matlockite PbFCl, (100)-oriented surface, 10.2-Å-thick slab by revPBE => calculated direct gap Eg,dir 3.767 eV [expt.: bulk PbFCl (P4/nmm): band gap 5.2 eV (single crystal, reflection spectroscopy)]
zinc blende cadmium(II) telluride, (110)-oriented surface, 11.5-Å-thick slab by HSE06@PBE => calculated direct gap Eg,dir 2.024 eV [expt.: bulk CdTe (cubic, F-43m): band gap 1.45 eV]
tetragonal LiO4I in I4_1/a, two-dimensional crystal, 4-layer stack by HSE06@PBE => calculated direct gap Eg,dir 3.753 eV
InScO3 in P3m1, (11-20) surface, 6.7 Å film by r2SCAN => calculated direct gap Eg,dir 2.510 eV
trigonal Ag2CeAs2 in P-3m1, (11-20)-oriented surface, 8.7-Å-thick slab by PBE (remark: doubtful: the gap is so narrow that the bands may be crossed or inverted) => calculated direct gap Eg,dir 0.114 eV
tetragonal potassium aluminium tetrafluoride (KAlF4) in I-4m2, (100)-oriented surface, 11.0-Å-thick slab by LDA => calculated direct gap Eg,dir 5.910 eV
tetragonal Y2ScInN4 in I-4m2, (100)-oriented surface, 12.0-Å-thick slab by PBE0+D3(BJ) => calculated direct gap Eg,dir 2.799 eV
cotunnite (plumbous chloride) by LDA => calculated direct gap Eg,dir 3.709 eV [expt.: band gap 4.86 eV (probably a direct gap, at an unstated temperature, from optical spectra, on microcrystals embedded in NaCl)]
orthorhombic tungsten(VI) dioxydibromide (WO2Br2) in Pmma, two-dimensional crystal, 2-layer stack by HSE06@PBE => calculated direct gap Eg,dir 1.980 eV
Ga5As3Sb2 in Cm, (010) surface, 4.2 Å film by SCAN => calculated direct gap Eg,dir 1.649 eV [expt.: GaAs0.6Sb0.4 (alloy, F-43m): band gap 0.95 eV (298 K, E0 transition; flash-evaporated films and bulk samples, optical measurement)]
monoclinic diarsenic triselenide (As2Se3) in P2_1/c, two-dimensional crystal, 1-layer-thick film by HSE06@PBE => calculated direct gap Eg,dir 2.442 eV [expt.: bulk As2Se3 (phase not stated): smallest direct gap 2.0 eV (single crystal, 300 K, optical absorption)]
alpha-cristobalite silicon(IV) oxide in P4_32_12, (100)-oriented surface, 5.0-Å-thick slab by HSE06@PBE => calculated direct gap Eg,dir 7.668 eV [expt.: bulk SiO2 (P42/mnm): optical gap 8.75 eV (single crystal, 290 K, optical absorption threshold)]
strontiofluorite (strontium difluoride), (311)-oriented surface, 13.9-Å-thick slab by HSE06 (remark: doubtful: the cell's symmetry or starting geometry may have kept it from a lower structure) => calculated direct gap Eg,dir 7.024 eV
wurtzite-derived zinc silicon nitride, (100)-oriented surface, 5.2-Å-thick slab by HSE06@PBE => calculated direct gap Eg,dir 3.791 eV
monoclinic NbVO5 in Cm, (010)-oriented surface, 9.2-Å-thick slab by HSE06 => calculated direct gap Eg,dir 3.372 eV
hexagonal Na3Sb in P63/mmc, (0001) surface, 9.5 Å film by PBE => calculated direct gap Eg,dir 0.572 eV [expt.: Na3Sb (hexagonal, P63/mmc): band gap 1.1 eV (n-type photocathode)]
monoclinic MgZn2S3 in Cc, (010)-oriented surface, 17.2-Å-thick slab by HSE06@PBE => calculated direct gap Eg,dir 3.908 eV
orthorhombic Al2SeS in Pmn2_1, (100)-oriented surface, 9.4-Å-thick slab by HSE06@PBE => calculated direct gap Eg,dir 1.977 eV
SrMg2CO, (11-20) film, about 8 Å thick (on the ordered crystal's own axes), with Pb for the outermost Sr by HSE06 => calculated direct gap Eg,dir 1.217 eV
tetragonal MgCd4S4Te in I-4m2, (100)-oriented surface, 6.4-Å-thick slab by WC => calculated direct gap Eg,dir 1.248 eV
orthorhombic MgZn2O3 in Imm2, (010)-oriented surface, 9.8-Å-thick slab by HSE06 => calculated direct gap Eg,dir 3.365 eV [expt.: MgZn2O3 (alloy, P63mc): band gap 3.99 eV (film, optical transmission)]
wurtzite cadmium monosulfide by HSE06@PBE => calculated direct gap Eg,dir 2.125 eV [expt.: band gap 2.4 eV (greenockite)]
beta-InGaO3 by PBE => calculated direct gap Eg,dir 1.755 eV [expt.: band gap 3.3 eV (β-Ga2O3 type, approximate)]
trigonal GaAl2PAs2 in P3m1 by PBE0@PBE => calculated direct gap Eg,dir 2.897 eV